First-principles data

We ran r2SCAN+rVV10 on VIr₃ in Pm3̄m and found that its volume is 13.8 Å³ per atom. Experiment gives it a volume of 13.83 Å³/atom (diffraction).
We ran MS0 on RbGeO₆I in P312 and found that its volume is 15.8 Å³ per atom.
We ran AM05 on Sn₃Pb₃S₂Se₄ in C2 and found that its volume is 26.5 Å³ per atom.
When Mo₂TaSi₃ in Amm2 is calculated with rev-vdW-DF2, the volume is 14.9 Å³ per atom.
When LuSc₃N₂O₃ in Cm is calculated with PBEsol, the volume is 12.6 Å³ per atom.
We ran r2SCAN on KRbMg₃GeP₄ in P2 (uniaxial strain ε = +1.2% along [001]) and found that its volume is 25.4 Å³ per atom.
When Ag₃Co₃SeS₅ in Cm is calculated with MACE-MPA-0+D3(BJ) (machine-learned potential), the volume is 16.7 Å³ per atom.
When CoPt₃Al₄ in R3 (under an applied pressure of 3 GPa) is calculated with r2SCAN+rVV10, the volume is 13.6 Å³ per atom.
We ran PBEsol on Nb₅Co in P2/m and found that its volume is 16.2 Å³ per atom.
When ScBiO₃ in C2/m is calculated with MACE-MPA-0 (machine-learned potential), the volume is 14.8 Å³ per atom. When ScBiO3 (C2) is measured, the volume is 13.73 Å³/atom (diffraction).
We ran HSE06 on ZrNbGe₂Sb₂ in P4mm and found that its volume is 19.8 Å³ per atom.
We ran MS2 on WC-type hafnium monosulfide ((112̄0) biaxial strain, ε = +1.2%) and found that its volume is 17.1 Å³ per atom.
We ran r2SCAN on Ag₃SF₂ in C2/m and found that its volume is 15.9 Å³ per atom.
When ZnPbSn2P3Sb in P1 (-1% biaxial strain in the (100) plane) is calculated with HSE06, the volume is 27.2 Å³ per atom.
We ran HSE06 on SrCu₃O₄ in P4/mmm (remark: doubtful) and found that its volume is 13.5 Å³ per atom.
We ran LDA on ScCo₂NiC in P4/mmm and found that its volume is 10.5 Å³ per atom.
We ran PET-MAD-S 1.6 (machine-learned potential) on beryllium sulphide in P4₂/mnm and found that its volume is 15.0 Å³ per atom.
We ran PBEsol on LaPtNiSi in R3m and found that its volume is 18.5 Å³ per atom.
We ran PET-OMat-S (machine-learned potential) on CrAuTe4 in P2/m (remark: not the ground state) and found that its volume is 28.4 Å³ per atom.
When C49 zirconium disilicide (under an applied pressure of 3 GPa) is calculated with PET-OMat-S (machine-learned potential), the volume is 16.4 Å³ per atom. In the lab, ZrSi2 (Cmcm) at ambient pressure shows a volume of 16.79 Å³/atom (diffraction).
When tantalum mononitride in P6̄2m ((0001) biaxial strain, ε = +0.8%) is calculated with PBEsol, the volume is 11.3 Å³ per atom. Experimentally, unstrained TaN (P-62m) has a volume of 11.34 Å³/atom (diffraction).
We ran HISS on CuMg₂GaS₄ in I4̄ and found that its volume is 20.6 Å³ per atom.
We ran MEAM (force field) on CoNi₅ in P4/mmm (uniaxial strain ε = +1.6% along [110]) and found that its volume is 11.0 Å³ per atom.
We ran PET-OMat-S (machine-learned potential) on MgPtPd2 in P4/mmm (+2% biaxial strain in the (001) plane) and found that its volume is 15.7 Å³ per atom.
We ran optPBE-vdW on ZnPbF₆ in R3̄ and found that its volume is 14.2 Å³ per atom. When it is measured, the volume is 13.86 Å³/atom (diffraction).
We ran PBEsol on FeNbF₆ in Fm3̄m and found that its volume is 15.9 Å³ per atom. As measured, FeNbF6 (R-3) has a volume of 14.85 Å³/atom (diffraction).
When Hf₃Te₂Se in R32 is calculated with r2SCAN, the volume is 22.1 Å³ per atom.
When PdPt3S4 in C2/m is calculated with PBEsol, the volume is 16.6 Å³ per atom.
When MgZn₃Se₃Te in Amm2 ((001) biaxial strain, ε = -3%) is calculated with LDA, the volume is 23.6 Å³ per atom.
When In₄AsP₃ in Pm3̄m (uniaxial strain ε = -1% along [110]) is calculated with GFN1-xTB (tight binding), the volume is 19.8 Å³ per atom.
When NbRuIrCo in Pmmm (under an applied pressure of 3 GPa) is calculated with r2SCAN, the volume is 13.6 Å³ per atom.
When In₅NAs₄ in Imm2 is calculated with SCAN+rVV10, the volume is 24.9 Å³ per atom.